Computed values

Task: estimate the r2SCAN+rVV10 result for triclinic CdAlCl4 [P-1, triclinic].
Answer: net magnetic moment 0.0 μB per atom

Q: What does DFT (PBE) give for tetragonal PbCu2O4 [I41/a, tetragonal]?
A: The net magnetic moment is 0.0 μB per atom.

Task: estimate the DFT (r2SCAN) result for monoclinic TaNF [Cc, monoclinic].
Answer: net magnetic moment 0.0 μB per atom

Q: What does r2SCAN+rVV10 give for Be(OH)2 [P212121]?
A: The net magnetic moment is 0.0 μB per atom.

Task: estimate the DFT (r2SCAN) result for orthorhombic MnCo3 [Pmmn, orthorhombic].
Answer: net magnetic moment 2.2 μB per atom
Measurements on Co0.75Mn0.25 (alloy, Fm-3m) find a saturation moment per atom of 0.5 μB (magnetisation).

Q: What does DFT (r2SCAN) give for tetragonal Pd2PtGa [P4/mbm, tetragonal]?
A: The net magnetic moment is 0.0 μB per atom.

Task: estimate the DFT (r2SCAN) result for hexagonal LaPt2Cu3 [P6/mmm, hexagonal].
Answer: net magnetic moment 0.0 μB per atom

Task: estimate the DFT (r2SCAN) result for BaB2O4 [C2].
Answer: net magnetic moment 0.0 μB per atom